Simulation summary

Bi2S3Sb2Se3 (Pmc21), ultrathin sheet, thickness of 2 layers by HSE06+D3(BJ) → theoretical minimum direct energy gap 1.707 eV
Ag4AuSn (Amm2) by r²SCAN → atomic volume 18.5 Å³/atom
(1 0 0) CaGePd2Si surface (I4mm), thickness t = 8.4 Å by HSEsol+SOC → workfunction 4.10 eV
AsBr2IZn3 (Pm), neutral iodine interstitial, 28-atom supercell, elemental reference states by r²SCAN+D4 → formation enthalpy 1.08 eV
AuRh2Zr2 (P4/mbm) by HSE → electronic DOS in a window of about ±0.4 eV centered on the Fermi energy 0.507 states/eV per atom
ordered AlP0.25As0.75 (R3m), neutral aluminum vacancy (site 1 of 4), 32-atom supercell, elemental reference states by PET-OMat-S (machine-learned potential) → formation enthalpy 4.59 eV
Mn5Ni (P-62m), (10-10) surface, 7.4 Å film by GGA-PBEsol (remark: doubtful) → electronic DOS in a window of about ±0.2 eV centered on the Fermi energy 0.982 states/eV per atom, spin polarisation near the Fermi level 14.99 %, largest single-site spin moment (m_max) 3.461 μ_B
(10-11) Hf5N4 surface (R-3m), thickness t = 5.5 Å by GGA-PBEsol (remark: doubtful: the cells may differ in a second way, such as a distortion that only some of them made, so their differences needn't come from the stated change) → surface formation energy 2.50 J/m^2
(0 1 0) As3GeInZn surface (Cm), thickness t = 6.1 Å by SOGGA (remark: doubtful: it includes the strain energy of another functional's geometry) → surface formation energy 0.65 J/m^2
Ba3Y4O9 (R3), La substituting for Ba (site 3 of 3), 16.7% La by GGA-PBEsol → total spin magnetic moment of the cell 1 μ_B, largest single-site spin moment (m_max) 0.073 μ_B
γ-CuTi (P4/nmm), manganese on the titanium site, 1/16 substitution by r²SCAN → cell length a 3.098 Å, unit-cell parameter c 5.849 Å, average distance from the dopant site to its 14 nearest neighbors 2.836 Å, relative variation of the volume per atom -0.471 %
ClCs2I5Nb (I4mm) by r²SCAN → cell length a 8.274 Å, unit-cell parameter c 11.25 Å
In2Se3Zr (P21/m), antimony on the selenium site (3-fold site), 1/12 substitution by HSE (remark: doubtful: it includes the strain energy of another functional's geometry) → substitution energy 2.09 eV
TaNb3As2P2 (Cm), (010) surface, 5.1 Å film by HSE (remark: doubtful) → workfunction 4.53 eV
niobium oxytriiodide (C2) by HSE → theoretical widest DOS gap near the Fermi level EF 1.541 eV, theoretical energy gap between occupied and unoccupied states 1.541 eV
(1 0 0) SnY2Zn surface (P21/m), thickness t = 11.2 Å by HSE → electronic DOS in a window of about ±0.2 eV centered on the Fermi energy 0.735 states/eV per atom
(1 0 0) Ce2PbPd2 surface (P4/mbm), thickness t = 3.9 Å by HSEsol → theoretical bandgap energy 0.00 eV
AuGeLa, (11-20)-oriented slab, about 9 Å thick, orientation given in the ordered crystal's axes, with cadmium in place of the outermost gold by HSE → workfunction 4.08 eV
PbVAsO6 (P312), (11-20) surface, 10.0 Å film by DFT-LDA → IP 7.28 eV
Pb2Pd3Te2 (Pmmn), neutral palladium vacancy (9-fold site), 28 atoms/cell by r²SCAN → mean radial shift ⟨Δr⟩ of the defect's first neighbours (negative if inward) -0.063 Å, maximum atomic displacement in the host lattice 0.157 Å
(1 0 0) AlCaPt surface (P4/nmm), thickness t = 6.3 Å by r²SCAN → surface formation energy 1.10 J/m^2
Ag2In2Se6Si (Cc) by HSE → theoretical widest DOS gap near the Fermi level EF 1.530 eV, theoretical energy gap between occupied and unoccupied states 1.530 eV; vs experimental value: optical gap = 1.72 eV (single crystal, 200 K)
Sc3Si2Zn4 (P31m), gallium on the silicon site, 1/6 substitution by GGA-PBEsol → electronic DOS in a window of about ±0.4 eV centered on the Fermi energy 0.326 states/eV per atom
GaMg2Rh (P63/mmc), lead on the gallium site, 1/8 substitution by HSE → electronic DOS in a window of about ±0.4 eV centered on the Fermi energy 0.450 states/eV per atom
Ag2AuMg6Rh2Y6Zn (P-6) by PET-MAD-S 1.6 (machine-learned potential) → atomic volume 22.5 Å³/atom
AsGa7P6 (R3m) by GGA-PBEsol (remark: doubtful: it relaxed to a cell whose proportions differ from the given one's by over 8%) → theoretical widest DOS gap near the Fermi level EF 1.230 eV, theoretical energy gap between occupied and unoccupied states 1.230 eV
BaVNiP2 (I-4m2) by r²SCAN (remark: without LO-TO splitting) → ω_max(Γ) 410 cm⁻¹
Cd5MgTe6 (R3), manganese on the cadmium site (site 1 of 3), 1/10 substitution by DD-r²SCANH → theoretical widest DOS gap near the Fermi level EF 2.222 eV, theoretical energy gap between occupied and unoccupied states 2.222 eV, total spin magnetic moment of the cell 5 μ_B, largest single-site spin moment (m_max) 4.498 μ_B
CuBS2 (I-42d) by DD-RSH-CAM → theoretical bandgap energy 3.09 eV; vs experimental value: band gap = 3.61 eV (powder, UV-Vis diffuse reflectance)
arsenic pentasulfide (C2/c) by HSE06+D3(BJ) → enthalpy of formation -0.15 eV per atom; vs experimental value: As2S5 (phase not stated): formation enthalpy = -146 kJ/mol, or -0.216 eV/atom (298 K)
WMo (Fd-3m), (111) surface, 14.5 Å film by r²SCAN → electronic DOS in a window of about ±0.2 eV centered on the Fermi energy 0.457 states/eV per atom
Bi4V2O11 (P-1), Mg substituting for Bi (site 2 of 2), 1 in 8 by r²SCAN → total spin magnetic moment of the cell 1 μ_B, largest single-site spin moment (m_max) 0.144 μ_B